First-principles data

With r²SCAN+rVV10, we obtain for the gadolinium iron iodide Gd2FeI2 (P-3m1) a heat of formation of -0.72 eV atom⁻¹.
Calculations on the lanthanum niobium molybdenum sulfide La3Nb3Mo7S23 (C2/m) with r²SCAN+rVV10 yield a heat of formation of -1.38 eV atom⁻¹.
With r2SCAN, we obtain for Li2BaO3 (P4/mmm) a magnetic moment per atom of 0.00 μB/atom.
Calculations on La2O(CN2)2 (C2/c) with HSE06 yield a calculated band gap Eg of 4.02 eV.
With r2SCAN, we obtain for the strontium calcium manganese antimonide SrCaMnSb2 (Cc) a cell volume per atom of 30.7 Å^3/atom.
With r2SCAN, we obtain for Sr2CaF6 (Immm) an ε∞ of 2.17, a lowest optical phonon frequency at Γ of 117 cm^-1 and a highest phonon frequency at Γ with the non-analytical term correction of 421 cm^-1.
Calculations on CdAl2Se4 (Fd-3m) with r2SCAN yield a modulus of rigidity (G) of 29 GPa and a Young's modulus E of 76 GPa.
Calculations on the potassium palladium hydride K2PdH4 (I4/mmm) with HSE06 yield a calculated band gap Eg of 3.91 eV.
With HSE06, we obtain for the beryllium niobium nitride Be3NbN3 (P-6m2) a calculated direct band gap of 2.26 eV.
With r²SCAN+rVV10, we obtain for the praseodymium indium antimonide Pr2InSb4 (P-4m2) a heat of formation of -0.85 eV atom⁻¹.
Calculations on the Cs-Ba-Bi compound CsBaBi (Pnma) with r²SCAN+rVV10 yield a cell volume per atom of 49.3 Å^3/atom.
Calculations on RbCd4As3 (R-3m) with r2SCAN yield a cell volume per atom of 27.3 Å^3/atom. Experiment gives it a volume of 26.70 Å³/atom (200 K, diffraction).
Calculations on the Ca-Ni-In compound CaNiIn4 (Cmcm) with PBE yield a heat of formation of -0.30 eV atom⁻¹.
With r2SCAN, we obtain for the gallium sulfide GaS (Pnnm) a crystallographic density Dx of 3.70 g/cm3, a decomposition energy ΔEd (compound minus competing phases) of 66 meV atom⁻¹ and an atomisation energy per atom of 3.61 eV atom⁻¹. In experiments on GaS (P63/mmc), the density is 3.8 g/cm³.
With r²SCAN+rVV10, we obtain for RbBi2F7 (P1) a heat of formation of -2.73 eV atom⁻¹.
With LDA, we obtain for the zirconium cobalt arsenide ZrCoAs (Pnma) a heat of formation of -1.01 eV atom⁻¹.
With r2SCAN, we obtain for the francium tantalum oxide Fr2Ta4O11 (P-3m1) a crystallographic density Dx of 8.78 g/cm3.
With r²SCAN+rVV10, we obtain for the yttrium platinum iodide Y6PtI10 (P-1) a crystallographic density Dx of 5.29 g/cm3, a decomposition energy ΔEd (compound minus competing phases) of -12 meV atom⁻¹ and an atomisation energy per atom of 4.26 eV atom⁻¹.
With r2SCAN, we obtain for MoBe22 (Fd-3m) a modulus of rigidity (G) of 159 GPa and a Young's modulus E of 341 GPa.
With PBEsol+DMFT at 600 K, paramagnetic, we obtain for Na2MnO3 (C2/m) (double counting: following, kelvin: 600) a DMFT band gap in the paramagnetic phase of 2.2 eV, a largest PM-state long-lived site magnetic moment along one axis calculated with DMFT of 3.0 Bohr magnetons and a largest equal-time local moment ⟨m_z²⟩^(1/2) from dynamical mean-field theory (DMFT) of 3.19 Bohr magnetons.
Calculations on the iron hafnium oxide FeHfO3 (Pnma) with r²SCAN+U yield a highest magnetic moment on any atom of 3.37 Bohr magnetons, a spontaneous magnetization of 0.00 T and a ferromagnetic stabilization energy relative to the lowest competing magnetic order of -12 meV per magnetic atom.
Calculations on α-NaAlO2 (R-3m) with PBEsol yield a heat of formation of -2.59 eV atom⁻¹. Experimentally, NaAlO2 (Pna21) has a formation enthalpy of -1133.1 kJ/mol (298 K).
With r2SCAN, we obtain for Mn2GeO6 (P2_1/c) a calculated direct band gap of 1.42 eV.
With r²SCAN+U+rVV10, we obtain for MoSCl3 (C2/c) a heat of formation of -0.90 eV atom⁻¹.